Calculated properties

ordered Sn₀.₂₅Si₀.₇₅ (Pmn2₁), +3.6% shear strain between [010] and [100]; GLLB-SC; calculated smallest direct gap 0.524 eV
ordered Ga₀.₇₅Al₀.₂₅N (Pm), -2.25% biaxial strain in the (001) plane; DFT-r2SCAN; calculated smallest direct gap 3.014 eV [observed: Ga0.75Al0.25N (alloy, P63mc): band gap = 3.95 eV (film, 106 nm, 300 K, spectroscopic ellipsometry)]